First-principles data

ordered InP₀.₅As₀.₅ (space group P4̄m2, tetragonal); r2SCAN+D3(BJ); theoretical energy gap 0.61 eV
InS (space group C2/m), on the lattice of InSe; HSE06@PBE; theoretical energy gap 1.67 eV [lab value: unstrained InS (Pnnm): band gap 1.9 eV (single crystal, 300 K, optical measurements)]